Simulation summary

- AgLaTe2 (space group P-42_1m): r2SCANh calculated VBM–CBM gap 1.77 eV
- ordered GaP0.25As0.5Sb0.25 (space group P-4m2): HSE06 hybrid DFT calculated VBM–CBM gap 1.18 eV
- AgBaGePdSn (space group Imm2): HSE06 hybrid DFT calculated VBM–CBM gap 0.00 eV
- InMg2NaSe4 (space group I-42m): HSE06 hybrid DFT calculated VBM–CBM gap 2.97 eV
- B3P2Sb (space group Imm2), under 6 GPa pressure: r2SCANh calculated VBM–CBM gap 1.16 eV
- cubic trisodium antimonide (space group Fm-3m): HSE06 hybrid DFT calculated VBM–CBM gap 1.12 eV [experiment: Na3Sb (hexagonal, Na3As type, P63/mmc): band gap 1.1 eV (n-type)]
- CaMg3 (space group Fm-3m), using the Mg3La cell parameters: HSE06 hybrid DFT calculated VBM–CBM gap 0.00 eV
- Al2AsSb (space group P3m1), +0.5% biaxial strain in the (0001) plane: r2SCAN meta-GGA calculated VBM–CBM gap 0.71 eV
- Ni3Sn (space group I4/mmm): SCAN+rVV10 calculated VBM–CBM gap 0.00 eV [experiment: Ni3Sn (P63/mmc): band gap 0 eV (metallic, no gap)]
- BGa4P4Sb (space group R3m): DFT (PBEsol) calculated VBM–CBM gap 0.00 eV
- FLiO3Te (space group C2/m): HSE06+D3(BJ) calculated VBM–CBM gap 4.36 eV
- Ga2InPSb2 (space group P3m1): r2SCAN meta-GGA calculated VBM–CBM gap 0.00 eV
- BaSeO3 (space group P21/m): DFT (PBEsol) calculated VBM–CBM gap 3.76 eV
- MgPd (space group R-3m): AM05 calculated VBM–CBM gap 0.00 eV
- ordered Mg0.5Zn0.5SiAs2 (space group I-4): DFT (PBEsol) calculated VBM–CBM gap 1.08 eV
- O6SbScSr2 (space group I4/m), +1.6% (110) biaxial strain: HSE06 hybrid DFT calculated VBM–CBM gap 5.42 eV
- BCaKN2 (space group I-4m2): PBE0 calculated VBM–CBM gap 3.24 eV
- CaFHO (space group R3m), -0.8% (0001) biaxial strain: r2SCAN+D4 calculated VBM–CBM gap 5.57 eV
- ordered TiPdGe0.5Si0.5 (space group R3m), -1.2% (0001) biaxial strain: DFT (PBEsol) calculated VBM–CBM gap 0.70 eV
- CaHgO2 (space group P63/mmc): vdW-DF2 calculated VBM–CBM gap 1.84 eV
- In2Al2P3Bi (space group Amm2): HISS calculated VBM–CBM gap 1.01 eV
- Ag3AsSe4 (space group P-43m): sX-LDA calculated VBM–CBM gap 0.00 eV
- Na2LiInCl6 (space group R3): r2SCAN+D3(BJ)-ATM calculated VBM–CBM gap 4.60 eV
- MgSe6Zn5 (space group P3m1): AM05 calculated VBM–CBM gap 1.36 eV
- Nb2CuSn (space group P4/mmm): DFT-LDA calculated VBM–CBM gap 0.00 eV
- LaLiOSe (space group P4/nmm): HSE06 hybrid DFT calculated VBM–CBM gap 3.70 eV
- TaPt2SSe5 (space group P3m1): HISS+SOC calculated VBM–CBM gap 0.00 eV
- Bi4O4TeS (space group Cmmm): HSE06 hybrid DFT calculated VBM–CBM gap 0.87 eV
- AlBiO6Sr2 (space group I4/m): SCAN0 calculated VBM–CBM gap 3.57 eV
- As2H3K3Na3Sb (space group R3): r2SCAN meta-GGA calculated VBM–CBM gap 1.24 eV
- CdSe3Zn2 (space group I2_12_12_1): optPBE-vdW (remark: doubtful: the gap is so narrow that the bands may be crossed or inverted) calculated VBM–CBM gap 0.10 eV
- NiPtCu2 (space group C2/m): HSE06 hybrid DFT calculated VBM–CBM gap 0.00 eV